Simulation summary

formula, symmetry, case, expt., method, remark, result
BaPd2Cu3, P6/mmm, "Au substituting for Pd, 1 in 12", -, MS1, -, density of states within about 0.4 eV of the Fermi level 0.299 states/eV per atom
RuNi8, I4/mmm, -, -, HSE12s, -, density of states within about 0.4 eV of the Fermi level 0.348 states/eV per atom; spin polarisation near the Fermi level -37.35 %; largest spin moment on one atom 2.111 μB
SnMoS3Se, C2/m, -, -, r²SCAN+rVV10, -, density of states within about 0.4 eV of the Fermi level 0.409 states/eV per atom
TaGe2, P3212, "Ga substituting for Ge, 1 in 18", -, BLYP, -, density of states within about 0.4 eV of the Fermi level 0.318 states/eV per atom
Ag2CuAl9, P-3, "neutral Ag interstitial, 36-atom cell", -, DFT-HSE06, -, density of states within about 0.4 eV of the Fermi level 0.288 states/eV per atom
bismuth oxytelluride (Bi2O2Te), I4/mmm, "N_Te center, substitution level 1/5", -, DFT-r2SCAN, "doubtful: a missing or small moment may come from starting with too little spin, or none", density of states within about 0.4 eV of the Fermi level 0.256 states/eV per atom
Ag2Cu3, P4_2/m, "Cd_Cu center (next to 6 Ag and 6 Cu), substitution level 1/18", -, AM05, -, density of states within about 0.4 eV of the Fermi level 0.286 states/eV per atom
CaPt4Si2, P42/mnm, "Na substituting for Ca, 1 in 4", -, DFT-PBEsol, -, density of states within about 0.4 eV of the Fermi level 0.400 states/eV per atom
BaZnGa, Pnma, "neutral Ga-on-Zn antisite, 24-atom cell", -, GAM, -, density of states within about 0.4 eV of the Fermi level 0.632 states/eV per atom
ZrTi2N4, Cmcm, -, -, r²SCAN+rVV10, -, density of states within about 0.4 eV of the Fermi level 0.075 states/eV per atom
Ru3Rh, P-6m2, "Ag substituting for Ru (site 3 of 5), 11.1% Ag", -, SCAN, -, density of states within about 0.4 eV of the Fermi level 0.856 states/eV per atom
iron monoaluminide (FeAl), Pm-3m, -, ordered moment 0 μB (for Fe), TM, -, density of states within about 0.4 eV of the Fermi level 1.112 states/eV per atom; spin polarisation near the Fermi level -67.09 %; largest spin moment on one atom 0.689 μB
ScIrCoIn, F-43m, -, -, DFT-r2SCAN, -, density of states within about 0.4 eV of the Fermi level 0.376 states/eV per atom
ScRhNiZn, F-43m, "neutral Sc_Zn center, 32-site supercell", -, DFT (LDA), -, density of states within about 0.4 eV of the Fermi level 0.505 states/eV per atom
Mg3Y2Cu2, Cmmm, -, -, r²SCAN+rVV10, -, density of states within about 0.4 eV of the Fermi level 0.619 states/eV per atom
HfRh6Si4, P-6m2, "Co substituting for Rh (5-fold site), 1 in 18", -, DFT-HSE06, -, density of states within about 0.4 eV of the Fermi level 0.273 states/eV per atom
A15 V3Au, Pm-3n, "Mo substituting for Au, 1 in 8", -, vdW-DF-cx, -, density of states within about 0.4 eV of the Fermi level 1.306 states/eV per atom
Ru2NiCuAl2, P4mm, "neutral Ni vacancy, 24-atom cell", -, DFT-r2SCAN, -, density of states within about 0.4 eV of the Fermi level 0.869 states/eV per atom
Hf2ZrAl, P4/mmm, -, -, vdW-DF-cx, -, density of states within about 0.4 eV of the Fermi level 0.804 states/eV per atom
Zr3NbCu2, P4/mmm, "neutral Va_Nb center, 24-site supercell", -, r²SCAN+SOC, -, density of states within about 0.4 eV of the Fermi level 1.116 states/eV per atom
HfZrTaS6, -, "P_S center (next to 1 Hf and 2 Zr) in a sheet, substitution level 1/18", -, r²SCAN-L, doubtful, density of states within about 0.4 eV of the Fermi level 0.324 states/eV per atom
NbSn2S4Se2, C2/m, -, -, rVV10, -, density of states within about 0.4 eV of the Fermi level 0.358 states/eV per atom
HfZrAs2S2, C2, -, -, DFT-HSE06, -, density of states within about 0.4 eV of the Fermi level 0.128 states/eV per atom
D022 vanadium trialuminide, I4/mmm, "Zn_Al center (site 2 of 2), substitution level 1/27", -, DFT-HSE06, -, density of states within about 0.4 eV of the Fermi level 0.245 states/eV per atom